DFT results

Calculations on K2LiAg3V2O8 [P-4] (biaxially strained by +2% in the (001) plane) with LC-ωPBE yield a calculated lowest direct band-gap energy E_dir of 8.373 eV.
Calculations on barium palladium sulfide (BaPd2S4) [P2_1/m] (biaxially strained by +1.6% in the (001) plane) with DFT-PBEsol yield a calculated lowest direct band-gap energy E_dir of 1.152 eV.
With AM05, we obtain for BaAlBO3F2 [P6_3/m] (4 GPa) a calculated lowest direct band-gap energy E_dir of 6.938 eV. When BaAlBO3F2 (P-62c) at ambient pressure is measured, the optical gap is 7.52 eV (UV absorption edge).
With GW (G0W0@r²SCAN), we obtain for lead tin selenide (Pb7SnSe8) [Fm-3m] a calculated lowest direct band-gap energy E_dir of 0.173 eV.
With r²SCAN+D3(BJ), we obtain for Ge2H8N2 [P21/c] (at 2 GPa) a calculated lowest direct band-gap energy E_dir of 3.435 eV.
With GW (G0W0@HSE06), we obtain for SiC2N4 [Pn-3m] (remark: doubtful: the step to a band edge, which was taken from another method's bands, may not hold here) a calculated lowest direct band-gap energy E_dir of 6.719 eV.
Calculations on SiSe2 [P21/c] (-3% uniaxial strain along [010], other dimensions held) with PBE0-1/3 yield a calculated lowest direct band-gap energy E_dir of 4.409 eV.
Calculations on HgAl2Po4 [I-4] (biaxially strained by +3% in the (001) plane) with PBEsol+D3(BJ) yield a calculated lowest direct band-gap energy E_dir of 0.348 eV.
Calculations on lead mercury sulfide (Pb3Hg2S5) [R3m] with DFT-HSE06 yield a calculated lowest direct band-gap energy E_dir of 1.268 eV.
With DFT-PBEsol, we obtain for strontium lithium oxide (SrLi2O2) [I4_1/amd] a calculated lowest direct band-gap energy E_dir of 3.267 eV.
With HSE06+D3, we obtain for C7H3F2N [P2_1/m] (1.5 GPa) a calculated lowest direct band-gap energy E_dir of 4.402 eV and a hole conductivity effective mass (directional harmonic mean) of 2.599 m_0.
Calculations on nitronium nitrate (N2O5) [P63/mmc] with DFT (LDA) yield a calculated lowest direct band-gap energy E_dir of 0.725 eV.
Calculations on cesium beryllium arsenide (CsBe4As3) [P4/mmm] (keeping the CsBe4P3 lattice) with revTPSS yield a calculated lowest direct band-gap energy E_dir of 0.551 eV.
Calculations on BaSr3SeTe3 [Amm2] ((010) biaxial strain, ε_∥ = +2%, ε_⊥ = 0) with TPSSh yield a calculated lowest direct band-gap energy E_dir of 2.420 eV.
Calculations on cesium copper gold carbide (Cs2CuAuC4) [P4/mmm] with DFT-PBEsol yield a calculated lowest direct band-gap energy E_dir of 1.636 eV.
With M11, we obtain for Sc6WO12 [R-3] (at 1.5 GPa) a calculated lowest direct band-gap energy E_dir of 10.34 eV.
Calculations on MgGa2S2Se2 [P1] with GW (G0W0@r²SCAN) yield a calculated lowest direct band-gap energy E_dir of 3.795 eV.
Calculations on C6Cl2N2S4 [P2_1/c] (8 GPa) with HSE06+D3(BJ) yield a calculated lowest direct band-gap energy E_dir of 1.085 eV.
Calculations on C10H9BrClNO2 [P2_1] (4 GPa) with r²SCANh yield a calculated lowest direct band-gap energy E_dir of 4.635 eV.
With GW (G0W0@r²SCAN), we obtain for Ag7Zr6F31 [R-3] (+1% uniaxial strain along [11-20], other dimensions held) a calculated lowest direct band-gap energy E_dir of 5.877 eV.
Calculations on In5AlP5Sb [P3m1] with r²SCANh yield a calculated lowest direct band-gap energy E_dir of 0.218 eV.
Calculations on PbMgSSe [R3m] (4 GPa) with DFT (LDA) (remark: doubtful: the gap is so narrow that the bands may be crossed or inverted) yield a calculated lowest direct band-gap energy E_dir of 0.977 eV.
Calculations on magnesium tin cadmium selenide (Mg2SnCdSe4) [C2/m] (biaxially strained by +1.5% in the (010) plane) with DFT-HSE06 yield a calculated lowest direct band-gap energy E_dir of 2.152 eV, a strain energy per atom of 3.480 meV per atom and an avg. in-plane stress (+ = tension) of 1.662 GPa.
With evGW@r²SCAN, we obtain for PtSi2O4 [P2_1/c] a calculated lowest direct band-gap energy E_dir of 3.282 eV and a median optical excitation energy of 9.915 eV.
Calculations on lithium niobium oxide (LiNbO3) [P4mm] with DFT-HSE06 yield a calculated lowest direct band-gap energy E_dir of 4.205 eV. When LiNbO3 (R3c) is measured, the smallest direct gap is 4.0 eV (single crystal, 298 K, direct transition).
Calculations on PbSbAsO6 [P312] with DFT-HSE06 yield a calculated lowest direct band-gap energy E_dir of 3.843 eV and a hole conductivity effective mass (directional harmonic mean) of 0.601 m_0.
Calculations on 2H-WTe2 [P63/mmc] with r²SCAN+rVV10 yield a calculated lowest direct band-gap energy E_dir of 1.061 eV.
With DFT-HSE06, we obtain for BaPbHgO2Br2 [Cm] a calculated lowest direct band-gap energy E_dir of 3.904 eV, a Hill shear modulus of 13.62 GPa, a Hill Young's modulus E_H of 35.34 GPa, a Hill-averaged Poisson ratio of 0.297, a longitudinal sound speed in the polycrystalline material of 2.629 km/s and an isotropic aggregate V_S of 1.412 km/s.
With DFT-HSE06, we obtain for Sb2STe2 [R-3m] a calculated lowest direct band-gap energy E_dir of 0.422 eV.
With B3LYP, we obtain for CSe [Pnma] (1 GPa) a calculated lowest direct band-gap energy E_dir of 3.924 eV.
With r²SCAN+rVV10, we obtain for S [R-3] (1.5 GPa) a calculated lowest direct band-gap energy E_dir of 2.116 eV.
Calculations on InSeBr [P3m1] with HSE06+D3 yield a calculated lowest direct band-gap energy E_dir of 2.642 eV and a relative energy vs. the P63mc polymorph of -0.39 meV per atom.